Calculated properties

When C$_5$H$_{10}$CdN$_4$O$_4$S$_2$ [P2$_1$2$_1$2$_1$] (P = 4 GPa) is calculated with rVV10, the CBM effective mass is 3.30 m0.
When xenon [P6$_3$/mmc] is calculated with HSE06+D3, the CBM effective mass is 0.45 m0.
We ran HSE06 on monoclinic aluminum niobate (remark: doubtful) and found that its CBM effective mass is 1.27 m0.
When CuAgC4N6 [Amm2] (-1% biaxial strain in the (001) plane) is calculated with PBEsol, the CBM effective mass is 0.38 m0.
We ran rev-vdW-DF2 on tungsten diselenide [P-6m2] and found that its CBM effective mass is 0.51 m0.
When Sr2Sc2O5 [P4/mmm] is calculated with HSE06, the CBM effective mass is 0.75 m0.
When ordered CdSiSb$_{1.5}$P$_{0.5}$ [C2] is calculated with LDA, the CBM effective mass is 0.05 m0.
We ran PBEsol on WNbNaO$_6$ [P-42$_1$m] (+1% isotropic strain within the (001) plane) (remark: doubtful) and found that its CBM effective mass is 0.85 m0.
When Sn$_2$PbSrK$_2$O$_7$ [P3] is calculated with r²SCAN, the CBM effective mass is 0.85 m0.
We ran HSE06 on HgK$_2$SiTe$_4$ [I-42m] (uniaxially strained by +1.5% along [001]) and found that its CBM effective mass is 0.36 m0.
Experimentally, SrTiO3 (Pm-3m) has an electron mass of 1.5 mₑ (a cyclotron mass, at a low temperature, by quantum oscillations, on electron-doped single crystals). We ran PBEsol on cubic strontium titanate (sheared by +1.5% between the [001] and [110] axes) and found that its CBM effective mass is 0.56 m0.
We ran LDA on C3H6O [P21/c] (at 1.5 GPa) and found that its CBM effective mass is 2.76 m0.
We ran r²SCAN on PbZrSn$_2$O$_6$ [P4mm] (P = 5 GPa) and found that its CBM effective mass is 0.34 m0.
When C$_6$H$_6$IP [P2$_1$/m] (uniaxially strained by -1.6% along [010]) is calculated with r2SCAN+D3(BJ), the CBM effective mass is 1.25 m0.
Measurements on unstrained Kr (solid, Fm-3m) find an electron mass of 0.5 m_e (from Wannier series of methyl iodide impurity, impurity absorption spectra). We ran rVV10 on Kr [Fm-3m] (+2% biaxial strain in the (111) plane) and found that its CBM effective mass is 0.43 m0.
When Sr3SiO [Pnma] is calculated with LDA (remark: doubtful: the gap is so narrow that the bands may be inverted), the CBM effective mass is 0.11 m0.
We ran r²SCAN on AgGdOSe [P4/nmm] and found that its CBM effective mass is 0.23 m0.
We ran TASK on Ga3B3As4P2 [P3m1] and found that its CBM effective mass is 0.24 m0.
When GeTiO$_3$ [P4mm] is calculated with SCAN (remark: doubtful), the CBM effective mass is 1.29 m0.
We ran LAK on In$_4$Pb$_3$O$_9$ [R32] and found that its CBM effective mass is 0.60 m0.
When CFN [Imm2] is calculated with r2SCAN+D3(BJ), the CBM effective mass is 0.77 m0.
We ran rev-vdW-DF2 on Sn$_3$S$_5$Te [P31m] and found that its CBM effective mass is 0.35 m0.
We ran WC on MoZn$_2$O$_4$ [C2/c] (uniaxially strained by +2.4% along [010]) (remark: doubtful) and found that its CBM effective mass is 0.49 m0.
When Cd5Be3Se6Te2 [R3m] is calculated with r²SCAN, the CBM effective mass is 0.13 m0.
We ran PBEsol on MnAg$_2$F$_6$ [C2/m] (remark: doubtful) and found that its CBM effective mass is 1.65 m0.
When XeC$_2$O$_4$F$_2$ [C2/m] (-1.5% isotropic strain within the (100) plane) is calculated with HSE06+D3(BJ), the CBM effective mass is 2.21 m0.
We ran PBEsol on Na3AuS2 [R32] and found that its CBM effective mass is 0.53 m0.
When MgCd5S5Se [P3m1] is calculated with HSEsol, the CBM effective mass is 0.16 m0.
When C$_3$H$_5$NO$_2$ [P-1] is calculated with rVV10, the CBM effective mass is 1.37 m0.
We ran r²SCAN on Ba2SnTe3 [C2/c] (+1.5% biaxial strain in the (001) plane) (remark: doubtful) and found that its CBM effective mass is 0.34 m0.
We ran LAK on Sn2SeO5 [P-421c] and found that its CBM effective mass is 1.14 m0.
When Pb$_3$Ge$_5$Se$_2$Te$_6$ [Cm] (uniaxially strained by -0.5% along [100]) is calculated with LAK, the CBM effective mass is 0.43 m0.